FeSrO2F (P4/mmm, No. 123) by r2SCAN+U => density 5.23 g/cm^3
Sr3S2I2 (R-3m, No. 166) by r2SCAN+rVV10 => total magnetic moment per atom 0.00 Bohr magnetons per atom
HgNi2O4 (I41/a) by r2SCAN+U => maximum local moment m_max 1.05 Bohr magnetons, saturation magnetization 0.30 T, FM stabilisation energy against the most favourable competing order 6 meV per magnetic atom
CrCu2ZnGa2 (P4/mmm) by r²SCAN => total magnetic moment per atom 0.00 Bohr magnetons per atom
manganese difluoride (Pnma, No. 62) by r2SCAN+U+rVV10 => atomic volume 13.6 Å³/atom; vs lab value: MnF2 (P42/mnm): volume = 13.11 Å³/atom (diffraction)
MnW8Nb (R3m, No. 160), spin-restricted by r²SCAN => density 17.22 g/cm^3, E_coh 7.26 eV atom⁻¹, Fermi-level density of states 0.44 per eV per atom
MoNbHf (P4122, No. 91) by PBE => shear elastic modulus 56 GPa, Young's modulus 151 GPa
NaPt7Zn4 (I4/mmm) by r²SCAN => density 15.61 g/cm^3, E_compound − E_competing phases 85 meV/atom, E_coh 4.35 eV atom⁻¹, Fermi-level density of states 0.43 per eV per atom
MgCa4O5 (R-3m, No. 166) by HSE06 => atomic volume 12.9 Å³/atom
Sb2O2S (I4/mmm) by r²SCAN => total magnetic moment per atom 0.00 Bohr magnetons per atom
double perovskite LuBa2SbO6 by HSE06 => atomic volume 14.6 Å³/atom
CuAgRbF6 (C2/c, No. 15) by r2SCAN+rVV10 => E_compound − E_competing phases 4 meV/atom
RuNi3Zn2O8 (R-3m, No. 166) by r²SCAN => total magnetic moment per atom 0.14 Bohr magnetons per atom
silicon dioxide (Fdd2, No. 43) by r2SCAN0 => atomic volume 13.0 Å³/atom; vs lab value: SiO2 (P3221): volume = 12.54 Å³/atom (diffraction)
Pt2KSe3 (R-3m, No. 166) by r²SCAN => calculated VBM–CBM gap 1.11 eV
NaKO (P4/nmm, No. 129) by HSE06 => calculated VBM–CBM gap 3.75 eV
MgYCsTe2Se (Cmcm, No. 63) by r²SCAN => density 4.52 g/cm^3, E_compound − E_competing phases 1 meV/atom, E_coh 3.87 eV atom⁻¹
LiMn2NSe (P4/mmm) by r²SCAN => maximum local moment m_max 3.67 Bohr magnetons, saturation magnetization 0.00 T, FM stabilisation energy against the most favourable competing order -370 meV per magnetic atom
zinc diiodide (I-42d, No. 122) by r2SCAN+rVV10 => total magnetic moment per atom 0.00 Bohr magnetons per atom
KPF6 (R-3m) by r²SCAN => high-frequency dielectric constant ε_∞ (r2SCAN) 1.86
CsVC2O6 (R-3, No. 148) by r²SCAN => density 3.58 g/cm^3, E_coh 5.67 eV atom⁻¹
La2FeIrO6 (P21/c) by r²SCAN => total magnetic moment per atom 0.00 Bohr magnetons per atom
BeCo2 (I4/mcm, No. 140) by PBE => maximum local moment m_max 1.39 Bohr magnetons, saturation magnetization 1.06 T, modulus of the electron spin polarization P(E_F) 59 %, FM stabilisation energy against the most favourable competing order 72 meV per magnetic atom
PdLi2Sb (F-43m, No. 216) by r²SCAN => incompressibility 73 GPa
L12 Pt3Sc, compare: mixture by RPBE against the same mixture => ΔE_RPBE vs. competing-phase mixture -122 meV/atom
Cd3FeS4O16 (Pm, No. 6) by r²SCAN (remark: the magnetic order is undecided) => total magnetic moment per atom 0.17 Bohr magnetons per atom
Cs2La9S9 (I4/mmm) by r²SCAN => maximum local moment m_max 0.08 Bohr magnetons, saturation magnetization 0.02 T, modulus of the electron spin polarization P(E_F) 7 %
Ca3BN3 (P4/mmm, No. 123) by r²SCAN => density 2.82 g/cm^3, E_compound − E_competing phases -53 meV/atom, E_coh 5.10 eV atom⁻¹
Ga2Cr5Si (I4/mcm, No. 140) by r²SCAN => maximum local moment m_max 2.94 Bohr magnetons, saturation magnetization 0.00 T, modulus of the electron spin polarization P(E_F) 0.0 %
Cu3Mn2Ge3 (P63/mcm, No. 193) by r²SCAN => maximum local moment m_max 3.76 Bohr magnetons, saturation magnetization 0.00 T, modulus of the electron spin polarization P(E_F) 0.0 %, FM stabilisation energy against the most favourable competing order -19 meV per magnetic atom
Ti5Se8 (P-3m1) by PBEsol => atomic volume 19.9 Å³/atom
Co3Fe3SiP2 (P-62m, No. 189) by r²SCAN => density 7.23 g/cm^3, E_compound − E_competing phases 51 meV/atom, E_coh 4.78 eV atom⁻¹, Fermi-level density of states 0.44 per eV per atom